Simulation summary

Q: What does r2SCAN+DMFT at 600 K with U = 10 eV and no U on the anions give for ilmenite-type manganese metastannate (u: 10.0, double counting: following, bands: r2scan, kelvin: 600, wavelength: 633)?
A: The paramagnetic gap from the DMFT optics calculation is 1.3 eV, the 633 nm optical reflectivity within DMFT is 13 %, the α_DMFT(λ = 633 nm) is 1.0 per μm, the DMFT absorption onset (α = 5 μm⁻¹) in the insulating state is 3.1 eV and the solar absorptance α_s of the 200 nm insulating film (DMFT) is 18 %.

Task: estimate the G0W0@r2SCAN (with r2SCAN's spin-orbit coupling added) result for Al₃InN₄ (Cm, monoclinic).
Answer: calculated minimum direct band gap (G0W0+SOC) 3.95 eV and lowest direct bandgap relative to the fundamental bandgap (one-shot GW with spin-orbit interaction) 0.00 eV

Q: What does r2SCAN, for the best-conducting or the mean polarisation give for MgNZr₃ (Pm-3m, cubic) (remark: above a zero of ε1 at 0.58 eV that is too damped to count)?
A: The energy of the first plasmon for the polarisation of highest conductivity or averaged over polarisations is 13.16 eV.

Task: estimate the HSE06 result for CuRh₂Te₄ (Fd-3m, cubic).
Answer: calculated energy band gap 0.00 eV

Task: estimate the Boltzmann equation in the hybrid HSE06 result for SrLaZnRuO6 (P21) (temperature: 300).
Answer: HSE06 mean relative line width of the phonon modes at 300 K from the Peierls-Boltzmann equation 3.28 % and relative coherence contribution to the lattice thermal conductivity at 300 K (BTE, HSE06) 16.08 %

Task: estimate the r2SCAN result for O₆SbTiY (P312, trigonal).
Answer: net magnetic moment μ 0.00 μB per atom

Q: What does r2SCAN give for BeCu₂GeTe₄ (I-4, tetragonal)?
A: The enthalpy of formation is -0.21 eV atom⁻¹.

Q: What does r2SCAN+rVV10 give for the As₁₂Sn₃Sr₁₄ (12-32) surface (R3, rhombohedral) (remark: may be polar)?
A: The E_surf is 0.83 J/m^2.

Q: What does HSE06+D3, of the electrons alone, at long wavelengths give for Ga₂GeTe (I-42d, tetragonal)?
A: The optical anisotropy Δn is 0.022 and the optical refractive index is 3.504.

Task: estimate the r2SCAN result for the (11-22) surface of CeGaSbO6 (P312).
Answer: E_surf 1.20 J/m^2

Q: What does r2SCAN give for the As₂Pd₄Sr (130) surface (Cmmm, orthorhombic)?
A: The E_surf is 0.89 J/m^2.

Q: What does PBE0 give for AgF₄Y (P4/mmm, tetragonal) (remark: without LO-TO splitting)?
A: The highest-frequency Γ mode without LO–TO splitting is 420 1/cm.

Task: estimate the r2SCAN result for N₂YZr (R-3m, rhombohedral).
Answer: mass density 6.57 g/cm^3, decomposition energy ΔE_d (compound minus competing phases) -7 meV/atom, atomisation energy per atom 6.82 eV atom⁻¹ and total DOS at the Fermi energy 0.23 per eV per atom

Q: What does r2SCAN give for the Al₂O₆W (10-10) surface (P-31m, trigonal)?
A: The E_surf is 1.78 J/m^2.

Q: What does HSE06 give for ceria (CeO2) (Fm-3m)?
A: The V/N is 13.1 Å^3/atom.
When it is measured, the volume is 13.18 Å³/atom (298 K, diffraction).

Task: estimate the HSE06+D3 result for zircon scandium vanadate.
Answer: calculated direct band gap 4.28 eV, mass density 3.87 g/cm^3 and decomposition energy ΔE_d (compound minus competing phases) -67 meV/atom
Experimentally, it has an optical gap of 3.49 eV (77 K, lowest band of the luminescence excitation spectrum) and a density of 3.6 g/cm³.